DFT results

## hcp calcium, started as hcp
MACE-MPA-0 (machine-learned potential) results
cell volume per atom: 42.5 Å3/atom
lab value: Ca (Fm-3m): volume 43.63 Å³/atom (299 K, diffraction)

## γ-TiAl [P4/mmm], +1.5% biaxial strain in the (001) plane
GGA-PBEsol results
cell volume per atom: 16.0 Å3/atom